Computed values

[PBE] MnNa2SnTe4 (Cm, monoclinic), +1.8% shear strain between [010] and [100]: density of states within about 0.2 eV of the Fermi level = 0.439 states/eV per atom, spin polarisation near the Fermi level = 33.18 %, largest spin moment on one atom = 3.619 μB, energy relative to the unstrained cell = 0.264 meV/atom, shear stress = 0.155 GPa
[MACE-MPA-0 (machine-learned potential)] GaNbO7Sr3 (I4mm, tetragonal), -1% biaxial strain in the (001) plane: volume = 14.2 Å³ per atom
[MS2] HfNi6Ta (P-6m2, hexagonal), +2% biaxial strain in the (11-20) plane: density of states within about 0.2 eV of the Fermi level = 0.472 states/eV per atom
[PBE] B2 AuZn (Pm-3m, cubic): volume = 16.2 Å³ per atom [observed: volume = 15.58 Å³/atom (diffraction)]
[MACE-MPA-0 (machine-learned potential)] CEuSeZn2 (P3m1, trigonal), -3% biaxial strain in the (0001) plane, other dimensions held: energy relative to the unstrained cell = 19.07 meV/atom, mean in-plane stress, positive in tension = -6.173 GPa
[RPBE] YPb3 (Pm-3m): lowest optical phonon at the zone centre (negative if imaginary) = 60.88 cm⁻¹
[GFN1-xTB (tight binding)] 21R-CSi, +1.5% biaxial strain in the (11-20) plane: hole mass (harmonic mean over directions) = 0.957 m_e, energy relative to the unstrained cell = 7.039 meV/atom, mean in-plane stress, positive in tension = 6.552 GPa [observed: unstrained CSi (6H, P63mc): hole mass = 1 m_e (single overall value)]
[AM05] Mg2CdZnO4 (Pm): volume = 13.0 Å³ per atom
[PBE] silver subfluoride (Ag2F) (P-3m1): density of states within about 0.2 eV of the Fermi level = 0.127 states/eV per atom, shear modulus (Hill average) = 17.59 GPa, Young's modulus (Hill average) = 49.15 GPa, elastic constant C11 = 92.97 GPa, elastic constant C12 = 56.25 GPa, elastic constant C13 = 70.68 GPa
[PBEsol] MoN2Zr (P-3m1, trigonal): shear modulus (Hill average) = 192.6 GPa, Young's modulus (Hill average) = 477.0 GPa, elastic constant C11 = 478.2 GPa, elastic constant C12 = 180.6 GPa, elastic constant C13 = 186.3 GPa, elastic constant C33 = 713.6 GPa
[PBE] Au2P3 (C2/m, monoclinic), at 1.5 GPa: lattice constant a = 5.890 Å, lattice constant b = 14.52 Å, lattice constant c = 4.720 Å, density = 8.438 g/cm³, mean distance to the nearest neighbour = 2.270 Å, shortest distance from Au to its first shell of neighbours = 2.351 Å [observed: Au2P3 (C2/m): a = 5.863, b = 14.439, c = 4.674 Å (X-ray diffraction, on the paper's own axes)]
[SevenNet-l3i5 (machine-learned potential)] Ba3CdF8 (Pm, monoclinic) (remark: without LO-TO splitting): top optical phonon = 343 cm⁻¹
[rev-vdW-DF2] α-Hg2MoO4 (C2/c), +2.4% uniaxial strain along [001]: volume = 16.6 Å³ per atom
[rVV10] MgSc2Se4 (Fd-3m, cubic), on the lattice of MgSc2S4: mean electron mass = 0.41 electron masses
[PBEsol] WTiO4 (Cmmm), -1.5% biaxial strain in the (100) plane (remark: doubtful): shortest distance from O to its first shell of neighbours = 1.950 Å
[PBE] O5TaV (Pmn21, orthorhombic), +0.8% biaxial strain in the (010) plane (remark: without LO-TO splitting): top optical phonon = 943 cm⁻¹
[PET-OMat-S (machine-learned potential)] ordered Al0.25Ga0.75As0.5Sb0.5 (P1, triclinic), P1 order with 42% unlike pairs: energy relative to the Cm order = -19.16 meV/atom
[PET-OMat-S (machine-learned potential)] CoCuAl3 (P3m1): elastic constant C44 = 76.76 GPa, Poisson's ratio (Hill average) = 0.236, longitudinal speed of sound in a polycrystal = 6.828 km/s, transverse speed of sound in a polycrystal = 4.013 km/s, elastic Debye temperature = 546.7 K
[r²SCAN] AsPTe2Th2 (P-4m2, tetragonal): energy of formation = -1.35 eV per atom
[BLYP] CHfN5Ti5 (Cm, monoclinic), -1% uniaxial strain along [100]: density of states within about 0.4 eV of the Fermi level = 0.372 states/eV per atom
[optB88-vdW] LiMgBi (P4/nmm): energy of formation = -0.42 eV per atom
[LDA] HgPb4SnTe6 (P-3m1, trigonal) (remark: doubtful: the gap is so narrow that the bands may be inverted): mean electron mass = 0.14 electron masses
[r²SCAN] BaPbZr2O6 (Pmm2): lattice constant a = 4.189 Å, lattice constant b = 8.370 Å, lattice constant c = 4.222 Å, density = 6.989 g/cm³, mean distance to the nearest neighbour = 2.191 Å, shortest distance from Ba to its first shell of neighbours = 2.886 Å
[PET-OMAD-S (machine-learned potential)] YScAlN3 (I4mm): energy of formation = -1.55 eV per atom